Simulation summary

DFT (PBEsol) gives cobalt chromate (CoCrO$_{4}$) (Cmcm) a density of 4.650 g/cm³, a mean distance to the nearest neighbour of 1.709 Å, a lattice constant a of 5.393 Å, a lattice constant b of 7.918 Å, a lattice constant c of 5.852 Å and a mean distance from Co to its 6 nearest neighbours of 1.904 Å. Experiment gives CoCrO4 (Cmcm) a = 5.524, b = 8.308 Å (powder, X-ray diffraction, on the paper's own axes). Experiment gives CoCrO4 (phase not stated) a density of 4 g/cm³ (298 K). r2SCAN meta-GGA gives BaAs (P-62m) a density of 4.849 g/cm³, a mean distance to the nearest neighbour of 2.931 Å, a lattice constant a of 8.751 Å, a lattice constant c of 6.576 Å and a mean distance from Ba to its 6 nearest neighbours of 3.376 Å. r2SCAN meta-GGA gives Co4Al3Si (R3) a density of 6.263 g/cm³, a mean distance to the nearest neighbour of 2.313 Å, a mean distance from Si to its 13 nearest neighbours of 2.581 Å and a mean distance from Al to its 13 nearest neighbours of 2.590 Å. DFT (PBEsol) gives ordered Zn$_{0.25}$Hg$_{0.75}$S$_{0.5}$Se$_{0.5}$ (C2) a density of 7.267 g/cm³, a mean distance to the nearest neighbour of 2.443 Å, a lattice constant a of 13.09 Å, a lattice constant b of 5.889 Å, a lattice constant c of 5.881 Å and a β of the conventional cell of 116.3 °. r2SCAN meta-GGA gives Ge$_{2}$Sb$_{3}$O$_{10}$ (C2/m) a density of 6.207 g/cm³, a mean distance to the nearest neighbour of 1.943 Å, a lattice constant a of 5.313 Å, a lattice constant b of 13.97 Å, a lattice constant c of 4.871 Å and a β of the conventional cell of 97.25 °. r2SCAN+D3(BJ) predicts that ordered Hf$_{0.5}$Ti$_{0.5}$ZrSeO$_{5}$ (Cm) has a density of 5.850 g/cm³, a mean distance to the nearest neighbour of 1.893 Å, a lattice constant a of 8.087 Å, a lattice constant b of 6.446 Å, a lattice constant c of 8.572 Å and a β of the conventional cell of 112.6 °. r2SCAN meta-GGA gives Sr$_{4}$Po$_{3}$S (Pm$\bar{3}$m) a density of 5.604 g/cm³, a mean distance to the nearest neighbour of 3.344 Å, a lattice constant a of 6.688 Å, a mean distance from Po to its 6 nearest neighbours of 3.344 Å and a mean distance from S to its 6 nearest neighbours of 3.344 Å. r2SCAN meta-GGA predicts that MgCr5Te6Se2 (R3m) has a density of 5.553 g/cm³, a mean distance to the nearest neighbour of 2.633 Å, a lattice constant a of 7.949 Å, a lattice constant c of 19.80 Å, a mean distance from Te to its 4 nearest neighbours of 2.744 Å and a mean distance from Se to its 4 nearest neighbours of 2.581 Å.